DFT results

Task: estimate the PBEsol result for HfZrGe2O8 (P2).
Answer: formation energy -2.60 eV/atom

Q: What does PBE+U give for Sr2Fe3O5 (P2/m)?
A: The lattice constant a is 4.076 Å, the lattice constant b is 3.521 Å, the lattice constant c is 10.28 Å and the β of the conventional cell is 101.4 °.

Task: estimate the GFN1-xTB (tight binding) result for CSi2 (C2/m) (biaxial ε_∥ = -0.8%, (100) plane).
Answer: density of states at the Fermi level 0.117 states/eV per atom, energy relative to the unstrained cell 1.623 meV/atom and mean in-plane stress, positive in tension -2.248 GPa

Task: estimate the LDA result for Ta2O5 (Cmmm) (-1.5% biaxial strain parallel to (010), zero out-of-plane strain).
Answer: calculated band gap 2.17 eV
As measured, Ta2O5 (phase not stated) has a band gap of 4.0 eV (n-type).

Q: What does MEAM (force field) give for tetragonal CoFe (under 7.5 GPa)?
A: The enthalpy relative to the CsCl type structure is 0.000 meV/atom.

Task: estimate the PBE result for HfSiO4 (F-43m) (-2.4% biaxial strain in the (001) plane).
Answer: volume 23.0 Å³/atom
Experimentally, unstrained HfSiO4 (I41/amd) has a volume of 10.73 Å³/atom (diffraction).

Task: estimate the LDA result for Ga4SbN3 (P-43m) (remark: doubtful).
Answer: density of states within about 0.2 eV of the Fermi level 0.243 states/eV per atom

Q: What does PBEsol give for BaNi2P2 (I4/mmm) (biaxial ε_∥ = -2%, (001) plane)?
A: The volume is 17.5 Å³/atom.

Task: estimate the PBE result for CsCl-type RuGa.
Answer: volume 13.9 Å³/atom
In the lab, RuGa (Pm-3m) shows a volume of 13.64 Å³/atom (diffraction).

Q: What does PBE give for TaNb2N3 (Amm2) (+1.5% uniaxial strain along [010])?
A: The density of states within about 0.2 eV of the Fermi level is 0.088 states/eV per atom.

Task: estimate the PBE+D3(BJ) result for Cd3HgSe4 (Pm).
Answer: volume 29.0 Å³/atom

Task: estimate the PBE result for Sc2AuGaGe2 (Pmm2) (remark: doubtful: it includes the strain energy of another functional's geometry).
Answer: formation energy -0.53 eV/atom

Q: What does PBEsol give for Pt3Zn3Al2 (R3m)?
A: The volume is 15.9 Å³/atom.

Q: What does PBEsol give for LiLaV2O7 (I-4m2) (on the lattice of LiLaNb2O7) (remark: doubtful: the gap is so narrow that the bands may be inverted)?
A: The hole mass (harmonic mean over directions) is 1.786 m_e.

Task: estimate the PBEsol result for CrSi (P6_3/mmc) (collinear AFM, moments changing sign from one (0001) plane to the next) (remark: doubtful: it includes the strain energy of another functional's geometry).
Answer: energy relative to the ferromagnetic start 1.89 meV per Cr atom

Task: estimate the PBE result for Ba5Cl2Br8 (P4/n).
Answer: electron effective mass 0.75 m_e